Crystal & Space group & Case & Method & Remark & Result & experimental value \\
\hline
Nb3CN2 & P6322 & - & DFT (PBEsol) & - & cell volume per atom 10.6 Å^3/atom & - \\
ordered Ga$_{0.75}$Al$_{0.25}$As & P1, no. 1 & neutral arsenic-on-gallium antisite defect (AsGa) (site 1 of 3), 32-atom cell, from the pure elements & PET-OMat-S (machine-learned potential) & - & energy of formation 1.87 eV & - \\
Hf$_{3}$S$_{5}$Se & Cm, no. 8 & 2D slab, 1 layer & r²SCAN+D3(BJ) & - & ionization energy 6.42 eV & - \\
gadolinium nitride & Fm$\bar{3}$m, no. 225 & (001) face, 19.9 Å film & DFT (PBE) & - & largest local spin magnetic moment μ$_{spin}$ 6.806 μB & - \\
ordered Cs$_{0.5}$Li$_{0.5}$Br & P4/nmm, no. 129 & (100) face, 15.7 Å film & DFT (PBEsol) & - & E$_{surf}$ 0.17 J/m2 & - \\
hcp nickel & P6$_{3}$/mmc, no. 194 & (10$\bar{1}$0) face, 12.9 Å film & r2SCAN meta-GGA & - & mean density of states in a window of roughly ±0.2 eV centred on E$_{F}$ 1.502 states/eV per atom; degree of spin polarisation around E$_{F}$ -79.84 %; largest local spin magnetic moment μ$_{spin}$ 0.927 μB & - \\
3R-MoS2 & R3m & sheet, 2 layers & rSCAN & doubtful & electron affinity (EA) 4.29 eV & MoS2 (P63/mmc): electron affinity 4 eV \\
tetragonal calcium titanate & I4/mcm, no. 140 & - & DFT (PBE) & - & cell volume per atom 11.5 Å^3/atom & volume 11.76 Å³/atom (298 K, diffraction) \\
ordered GeS$_{0.2}$Te$_{0.8}$ & Cm, no. 8 & (010) face, 8.1 Å film & DFT (PBE) & - & ionization energy 4.58 eV & - \\
C54 TiSi2 & Fddd & (001) surface, 8.6 Å film & DFT-LDA & - & mean density of states in a window of roughly ±0.2 eV centred on E$_{F}$ 0.769 states/eV per atom & - \\
silicon carbide & P6$_{3}$/mmc, no. 194 & (11$\bar{2}$0) face, 4.3 Å film & PET-OMat-S (machine-learned potential) & - & E$_{surf}$ 2.79 J/m2 & SiC (phase not stated): mean surface energy 2.8 J/m² (ceramic) \\
ReW$_{2}$S$_{6}$ & #8 & isolated sheet, 2 layers & PBE+D3(BJ) & - & electron work function 4.02 eV & - \\
Mg$_{16}$O$_{15}$N & Im$\bar{3}$m, no. 229 & - & WC & - & largest local spin magnetic moment μ$_{spin}$ 0.516 μB & - \\
Ta2Nb3N5 & Amm2 & (010) surface, 22.2 Å film & DFT (PBE) & - & mean density of states in a window of roughly ±0.2 eV centred on E$_{F}$ 0.263 states/eV per atom & - \\
L11 silver antimony telluride & - & neutral lithium interstitial (Li$_{\mathrm{i}}$), 28-atom cell & DFT (PBE) & - & mean density of states in a window of roughly ±0.4 eV centred on E$_{F}$ 0.247 states/eV per atom & - \\
Al$_{3}$As$_{2}$Sb & P3m1, no. 156 & (11$\bar{2}$0) face, 6.2 Å film & HSE06 hybrid DFT & - & calculated minimum direct energy gap 0.838 eV & - \\